Crystal & Space group & System & measured & Functional & Result \\
\hline
Ga5P4As & I-4 & - & Ga5P4As (alloy, F-43m): band gap 2.2 eV (300 K) & GW (G0W0 from PBE) & theoretical E$_g$ 1.9 eV \\
WMoS$_3$Se & Cm & ε$_{biax}$ = +1.5% in the (100) plane & - & PBE+D3(BJ) & lattice constant a 24.24 Å; b-axis length 3.234 Å; lattice parameter c 5.603 Å; crystal density 6.902 g/cc; mean nearest-neighbour (NN) spacing 2.433 Å; smallest first-neighbour distance of tungsten 2.403 Å \\